According to r²SCAN+U, Co2 F2 O3 Se1 [No. 62] has a net moment of 0.00 μB per atom.

As measured, BaRuO3 (3C cubic perovskite, Pm-3m) has a saturation moment per atom of 0.16 μB. According to r2SCAN meta-GGA, 9R-BaRuO3 [R-3m] (remark: the magnetic order is undecided) has a net moment of 0.13 μB per atom.

According to r2SCAN meta-GGA, ordered Cr2Ga0.5Al0.5C [No. 187] has a net moment of 0.00 μB per atom.

According to r2SCAN meta-GGA, Au1 Hf2 Sb3 [No. 115] has a net moment of 0.00 μB per atom.

At the r2SCAN meta-GGA level, La3Ni2Ga3 [Cmcm] shows a net moment of 0.00 μB per atom.

According to r²SCAN+rVV10, Ag2 Br2 Cl2 Zn1 [No. 5] has a net moment of 0.00 μB per atom.

At the r²SCAN+rVV10 level, Sb1 Se2 [No. 164] shows a net moment of 0.00 μB per atom.

At the r2SCAN meta-GGA level, V8GaC4 [C2/m] shows a net moment of 0.00 μB per atom.

At the PBE0 level, Lu2 O7 Zr2 [No. 12] shows a net moment of 0.00 μB per atom.

According to r2SCAN meta-GGA, Co7 Ni3 [No. 38] has a net moment of 1.51 μB per atom.

At the DFT (PBEsol) level, Se3 Sr4 [No. 166] shows a net moment of 0.00 μB per atom.

At the r2SCAN meta-GGA level, KC2O2N5 [P21/c] shows a net moment of 0.00 μB per atom.

At the r2SCAN meta-GGA level, K2Mo2O7 [P-1] shows a net moment of 0.00 μB per atom.

At the HSEsol level, O3 Sr1 Zn2 [No. 36] shows a net moment of 0.00 μB per atom.

According to HSE06 hybrid DFT, orthorhombic GdScO3 (remark: the magnetic order is undecided) has a net moment of 0.00 μB per atom.

According to r2SCAN meta-GGA, Ca1 Hg1 In2 [No. 139] has a net moment of 0.00 μB per atom.

According to r2SCAN meta-GGA, Ca2 Ir1 O3 [No. 71] (remark: the magnetic order is undecided) has a net moment of 0.09 μB per atom.

According to r2SCAN meta-GGA, Mn1 Os1 [No. 221] has a net moment of 1.51 μB per atom.

According to HSE06 hybrid DFT, B2 Pb1 Se4 [No. 97] has a net moment of 0.00 μB per atom.

According to r²SCAN+rVV10, KMgBi [P4/nmm] has a net moment of 0.00 μB per atom.

According to r2SCAN meta-GGA, As2 Nb1 [No. 12] has a net moment of 0.00 μB per atom.

According to r2SCAN meta-GGA, Mg1 O3 Zr1 [No. 148] has a net moment of 0.00 μB per atom.

According to r²SCAN+rVV10, Bi1 Cu3 Se4 [No. 121] has a net moment of 0.00 μB per atom.

At the r2SCAN meta-GGA level, Cd6 O8 Sb1 [No. 225] shows a net moment of 0.00 μB per atom.

At the r2SCAN meta-GGA level, Sc2Ni4Ga3 [R-3m] (remark: the magnetic order is undecided) shows a net moment of 0.11 μB per atom.

At the r2SCAN meta-GGA level, GdMgIn [P-62m] (remark: the magnetic order is undecided) shows a net moment of 0.00 μB per atom.

According to r2SCAN meta-GGA, C4 Ce3 Co1 [No. 71] has a net moment of 0.00 μB per atom.

At the r2SCAN meta-GGA level, O2 Pd1 Rb3 [No. 58] shows a net moment of 0.00 μB per atom.

At the r2SCAN meta-GGA level, Al3 Au7 Ca2 [No. 187] shows a net moment of 0.00 μB per atom.

At the r²SCANh level, Ga2Al4O9 [C2/m] shows a net moment of 0.00 μB per atom.

At the HSE06 hybrid DFT level, N4 Ti2 Zr1 [No. 63] shows a net moment of 0.00 μB per atom.

At the r2SCAN meta-GGA level, Si1 Ti1 [No. 225] shows a net moment of 0.00 μB per atom.